First-principles data

| Formula | Symmetry | Case | Theory | Remark | Atomic volume [Å³/atom] | lab value |
|---|---|---|---|---|---|---|
| monoclinic C₄O₂Se₄ | No. 14 | - | rVV10 | - | 19 | - |
| tetragonal LaTeSe₂O | No. 129 | +0.75% isotropic strain within the (001) plane | GGA-PBEsol | - | 23 | - |
| nickeline (NiAs) | P63/mmc | +3% biaxial strain in the (10-10) plane | GGA-PBEsol | - | 14 | unstrained NiAs (P63/mmc): volume 14.07 Å³/atom (diffraction) |
| rhombohedral Mg₂Pb₅S₅Se₂ | No. 160 | - | r²SCAN | - | 25 | - |
| rhombohedral potassium lutetium sulfide | No. 166 | - | CHGNet 0.3.0 (machine-learned potential) | - | 25 | volume 24.61 Å³/atom (301 K, diffraction) |
| D022 VPt₃ | - | +2.4% isotropic strain within the (001) plane | r²SCAN | doubtful | 15 | unstrained VPt3 (I4/mmm): volume 14.58 Å³/atom (diffraction) |
| AlGa4NP4 | P1 | -1.6% biaxial strain in the (001) plane | r²SCAN | - | 18 | - |
| tetragonal Sr₂PtAuGa₁₂ | No. 139 | - | GGA-PBEsol | - | 19 | - |
| rhombohedral WAl₂Mo₂C₅ | No. 160 | - | GGA-PBEsol | - | 10 | - |
| Ru3Ni2Si5 | R-3m | - | r²SCAN | - | 12 | - |
| cubic Rb₃SbTe₄ | No. 217 | - | MACE-MPA-0 (machine-learned potential) | - | 45 | - |
| monoclinic SrMg₃PbN₄ | No. 8 | - | r²SCAN | - | 15 | - |